Relaxed structures from a DFT study of Ni on In's site in InN (P63mc)

They can include metastable forms and reference structures, such as a clean host or a free molecule. Learned potentials proposed many of the starting structures, and made any amorphous part.

A periodic cell (In35N36Ni, charge +3, net moment 2 μB), relaxed in DD-RSH-CAM with forces of up to 0.55 eV/Å left:
72
Lattice="10.6423 0 0 5.3212 9.2165 0 0 0 11.4437" pbc="T T T"
N 11.103 1.784 1.032
N 3.587 2.031 2.145
N 7.111 2.056 2.104
N 5.326 5.113 2.124
N 8.863 5.102 2.102
N 12.435 5.086 2.116
N 7.126 8.164 2.14
N 10.673 8.172 2.131
N 14.227 8.186 2.115
N 10.863 1.944 2.156
In 5.363 0.997 2.824
In 3.57 4.093 2.844
In 7.089 4.097 2.83
In 5.336 7.143 2.84
In 8.91 7.142 2.822
In 12.448 7.145 2.803
In 8.625 0.878 2.942
In 10.638 4.366 2.934
In 2.093 0.835 3.036
N 5.35 1.009 4.981
N 8.887 1.016 5.024
N 3.573 4.088 4.996
N 7.109 4.093 4.983
N 10.66 4.096 5.025
N 5.347 7.156 4.992
N 8.901 7.162 4.98
N 12.444 7.161 4.963
N 1.819 1.002 5.121
In 3.626 2.07 5.714
In 7.089 2.069 5.701
In 10.652 2.051 5.685
In 5.342 5.113 5.697
In 8.852 5.126 5.7
In 12.469 5.132 5.696
In 7.119 8.119 5.714
In 14.216 8.148 5.697
In 10.677 8.179 5.685
N 7.072 2.052 7.845
N 8.847 5.132 7.844
N 12.449 5.123 7.842
N 14.203 8.155 7.842
N 3.568 2.046 7.885
N 10.626 2.057 7.891
N 5.325 5.111 7.865
N 7.104 8.164 7.884
N 10.659 8.178 7.853
In 1.781 1.013 8.316
In 5.334 0.996 8.549
In 8.813 0.976 8.467
In 7.093 4.092 8.548
In 10.651 4.167 8.467
In 3.557 4.099 8.553
In 5.321 7.149 8.555
In 8.896 7.164 8.552
In 12.429 7.158 8.555
N 8.832 1.006 10.631
N 10.639 4.153 10.629
N 5.328 0.998 10.72
N 3.542 4.066 10.727
N 7.094 4.096 10.719
N 5.348 7.188 10.729
N 8.895 7.178 10.721
N 12.453 7.152 10.725
Ni 10.253 2.282 10.784
In 7.109 2.048 11.371
In 3.651 2.069 11.442
In 5.326 5.119 11.406
In 8.872 5.113 11.372
In 12.406 5.099 11.381
In 7.129 8.104 11.437
In 10.683 8.169 11.408
In 14.21 8.218 11.38

A periodic cell (In35N36Ni, charge +3, net moment 2 μB), relaxed in HSE06 with forces of up to 0.35 eV/Å left:
72
Lattice="10.6423 0 0 5.3212 9.2165 0 0 0 11.4437" pbc="T T T"
N 11.106 1.795 0.899
N 10.897 1.914 2.032
N 3.593 2.032 2.14
N 7.115 2.057 2.109
N 5.326 5.114 2.13
N 8.867 5.097 2.108
N 12.437 5.086 2.119
N 7.13 8.161 2.132
N 10.678 8.17 2.134
N 14.229 8.187 2.118
In 5.365 0.996 2.828
In 3.572 4.091 2.848
In 7.087 4.098 2.837
In 5.339 7.144 2.844
In 8.912 7.141 2.825
In 12.451 7.144 2.814
In 8.63 0.879 2.937
In 10.643 4.367 2.933
In 2.099 0.832 3.018
N 5.35 1.01 4.985
N 8.886 1.016 5.015
N 3.57 4.085 5.001
N 7.106 4.094 4.989
N 10.66 4.094 5.016
N 5.347 7.159 4.997
N 8.898 7.158 4.983
N 12.446 7.158 4.974
N 1.818 1.001 5.093
In 10.657 2.047 5.669
In 3.62 2.065 5.717
In 7.093 2.068 5.706
In 5.338 5.115 5.702
In 8.854 5.121 5.705
In 12.464 5.127 5.707
In 7.12 8.126 5.717
In 10.675 8.179 5.69
In 14.216 8.155 5.706
N 3.566 2.042 7.889
N 10.637 2.05 7.855
N 7.081 2.052 7.852
N 5.319 5.115 7.867
N 8.851 5.124 7.85
N 12.438 5.118 7.855
N 7.107 8.167 7.888
N 10.659 8.178 7.853
N 14.202 8.168 7.855
In 1.779 1.013 8.341
In 8.834 0.994 8.484
In 7.088 4.094 8.549
In 10.645 4.138 8.483
In 5.339 0.995 8.551
In 3.554 4.097 8.557
In 5.321 7.152 8.558
In 8.9 7.159 8.554
In 12.427 7.16 8.557
N 5.331 0.997 10.721
N 8.847 1.031 10.659
N 3.537 4.063 10.73
N 7.082 4.103 10.719
N 10.626 4.127 10.657
N 5.347 7.193 10.731
N 8.899 7.172 10.722
N 12.455 7.151 10.727
Ni 10.192 2.321 10.824
In 3.641 2.06 11.436
In 7.1 2.061 11.379
In 5.319 5.123 11.411
In 8.855 5.114 11.382
In 12.405 5.097 11.387
In 7.133 8.117 11.428
In 10.684 8.169 11.409
In 14.212 8.222 11.387

A periodic cell (In35N36Ni, charge +3), relaxed in DD-RSH-CAM with forces of up to 0.34 eV/Å left:
72
Lattice="10.6423 0 0 5.3212 9.2165 0 0 0 11.4437" pbc="T T T"
In 3.826 2.213 0.116
In 7.097 7.868 0.113
N 11.118 1.79 1.074
N 7.129 2.04 2.107
N 5.333 5.108 2.113
N 8.887 5.09 2.106
N 12.44 5.102 2.114
N 10.669 8.174 2.132
N 14.218 8.176 2.112
N 3.605 2.032 2.201
N 7.134 8.145 2.201
N 10.777 1.97 2.265
In 7.104 4.087 2.816
In 12.443 7.151 2.812
In 8.786 0.939 2.867
In 5.403 0.981 2.854
In 3.564 4.123 2.858
In 10.67 4.208 2.866
In 5.304 7.133 2.857
In 8.944 7.113 2.853
In 1.994 0.893 3.002
N 5.36 1.004 5
N 8.878 1.014 4.996
N 3.568 4.106 5.002
N 7.106 4.094 4.975
N 10.659 4.105 4.998
N 5.33 7.153 5.001
N 8.909 7.151 5
N 12.436 7.165 4.973
N 1.813 1.005 5.14
In 10.615 2.072 5.646
In 3.644 2.083 5.671
In 7.107 2.063 5.688
In 5.344 5.111 5.699
In 8.864 5.11 5.688
In 12.445 5.136 5.687
In 7.119 8.097 5.67
In 10.676 8.178 5.699
In 14.199 8.17 5.687
N 7.067 2.055 7.843
N 8.843 5.133 7.842
N 12.431 5.129 7.84
N 14.189 8.169 7.84
N 3.566 2.055 7.865
N 10.601 2.07 7.854
N 5.316 5.116 7.866
N 7.097 8.162 7.864
N 10.645 8.186 7.867
In 1.761 1.025 8.06
In 5.326 1.007 8.541
In 8.813 0.989 8.48
In 3.54 4.106 8.529
In 7.088 4.094 8.54
In 10.641 4.158 8.478
In 5.307 7.161 8.529
In 8.883 7.164 8.542
In 12.42 7.164 8.554
N 8.844 1.025 10.634
N 10.633 4.129 10.631
N 5.316 1.01 10.722
N 3.529 4.096 10.708
N 7.082 4.105 10.713
N 5.318 7.188 10.707
N 8.882 7.18 10.721
N 12.438 7.162 10.724
Ni 10.33 2.238 10.884
In 7.139 2.055 11.38
In 5.315 5.126 11.396
In 8.885 5.08 11.381
In 12.383 5.106 11.392
In 10.674 8.178 11.419
In 14.193 8.237 11.391
